Computed values

Compound, Space group, System, Functional, Remark, Computed band gap [eV], measured
Au2HgGeS4, I-42m, on the lattice of Ag2HgGeS4, DFT-HSE06, -, 0.27, -
SrVF6, R-3m, -, DFT-HSE06, -, 3.25, -
Pb3Sn2Se2Te3, No. 12, -, HISS, -, 0.47, -
Mg3Pd4Hg2, No. 164, -, DFT-PBEsol, -, 0.00, -
B8 BaO, -, -, DFT-HSE06, -, 3.83, "BaO (rocksalt, Fm-3m): band gap 4.0 eV"
Ti8AgPdZn2, No. 139, -, DFT-HSE06, -, 0.00, -
Ni7AlGe2, No. 139, using the Pt7AlGe2 cell parameters, DFT-r2SCAN, -, 0.00, -
HfMnO4, No. 14, -, DFT-HSE06, -, 2.36, -
InGa2AlAs4, No. 111, -, PBEsol+D3(BJ), -, 0.40, -
MgSc2S4, No. 166, -, rev-vdW-DF2, -, 1.70, "MgSc2S4 (Fd-3m): band gap 3.0 eV (powder, 300 K, optical)"
Ga5Al3Se7S, No. 156, -, HSE06+D3(BJ), -, 1.75, -
BaAl4O7, No. 15, uniaxial strain ε = +3.6% along [001], mBJ, -, 6.17, -
velikite (Cu2HgSnS4), -, 8 GPa, GW (G0W0@HSE06), -, 0.60, "Cu2HgSnS4 (I-42m) at ambient pressure: band gap 0.83 eV (powder, UV/Vis/NIR diffuse reflectance)"
IrNiCu5, Cm, -, vdW-DF-C09, -, 0.00, -
C14H8N2, No. 4, -, HSE06+D3(BJ), doubtful: this method may have relaxed the cell to another structure than the given one, 3.45, -
Mg2TaN3, No. 15, uniaxial strain ε = -1.5% along [010], DD-RSH-CAM, -, 3.06, -
Ir3CuZn4, No. 63, -, optB88-vdW, -, 0.00, -
Zr2MgN, No. 63, -, DFT-HSE06, -, 0.00, -
SrPd2AsP3, No. 44, (010) in-plane biaxial strain of +0.8%, DFT-PBEsol, -, 0.00, -
GaAlTe2, No. 187, -, HSE06+D3, -, 1.29, -
NbSnTeS2Se, No. 8, -, DFT-HSE06, -, 0.00, -
V5RuSi2, No. 115, -, DFT-HSE06, -, 0.00, -
In2Sn7, No. 162, -, DFT-HSE06, -, 0.00, -
Cr6CSe2, No. 12, -, DFT-HSE06, -, 0.00, -
As2S2Se, No. 166, -, HSEsol, -, 1.15, "As2S2Se (amorphous): optical gap 1.79 eV (298 K, photon energy where absorption coefficient is about 8 cm-1, optical transmission)"
ZrCo3Ge4, Pm, -, DFT-PBEsol, -, 0.00, -
Co4LiGaGe2, No. 123, -, LDA (VWN), -, 0.00, -
Pb2Zr3O8, No. 12, -, DFT (LDA), -, 3.06, -
Ta2MoGe2Si4, No. 5, 12 GPa, DFT-PBEsol, -, 0.00, -
Cd4Sb2S, No. 139, -, N12, -, 0.00, -
Be2BO3H, No. 167, (0001) in-plane biaxial strain of +1.5%, HSEsol, -, 7.44, -
COS, No. 160, 1.5 GPa, optB88-vdW, -, 4.22, -